Simulation summary

HSE predicts that 1T-HfSe2 (P-3m1) (+3% shear strain between [11-20] and [0001]) has a theoretical E_g^dir of 2.131 eV. As measured, unstrained HfSe2 (1T, P-3m1) has a smallest direct gap of 2.02 eV (reflectivity). revPBE predicts that magnesite (MgCO3) (R-3c) (+1% biaxial strain in the (0001) plane) has a theoretical E_g^dir of 5.705 eV. PBE0@PBE predicts that ordered Ge0.5Si0.5O2 (C2) has a theoretical E_g^dir of 7.093 eV. HSE06@PBE gives ordered W0.5Mo0.5Se1.5Te0.5 (P3m1) a theoretical E_g^dir of 1.599 eV. PBE0 gives ordered PbZr0.5Ti0.5O3 (P4/mmm) (in the Ba2ZrTiO6 lattice) a theoretical E_g^dir of 3.599 eV. GGA-PBE gives SnSi2 (I-4m2) a theoretical E_g^dir of 0.307 eV. HSE06@PBE gives ZnN4H8Br2 (C2/m) (+1% biaxial strain in the (001) plane) a theoretical E_g^dir of 5.797 eV. GW (G0W0 from PBE) predicts that ordered GeTe0.5Se0.5 (Pmc21) (ε_biax = +2.4% in the (001) plane) has a theoretical E_g^dir of 0.957 eV. HSE gives a two-dimensional structure of ordered W0.5Mo0.5S2 (uniaxial strain of +0.75% parallel to the shortest primitive vector) a theoretical E_g^dir of 2.195 eV. HSE predicts that ordered Mg0.5Zn0.5SiN2 (Pc) has a theoretical E_g^dir of 5.519 eV. r²SCAN gives zinc-blende ZnS a theoretical E_g^dir of 2.719 eV. Measurements on it find a band gap of 3.6 eV (sphalerite). HSE06+D4 gives CuGaSiO4 (Cc) (under biaxial strain of +3% in the (001) plane, other dimensions fixed) a theoretical E_g^dir of 2.104 eV. r²SCAN predicts that ordered RbTa0.5Nb0.5O3 (P4/mmm) has a theoretical E_g^dir of 2.302 eV. PBE+D3 gives 2H-SnS2 a theoretical E_g^dir of 1.785 eV. Experiment gives SnS2 (P-3m1) a smallest direct gap of 2.88 eV (optical measurement). HSEsol gives MoCrS4 (P-6m2) (ε_biax = -1.2% in the (0001) plane) a theoretical E_g^dir of 1.205 eV. GGA-PBE gives SrPbHf2O6 (Pmm2) a theoretical E_g^dir of 3.696 eV.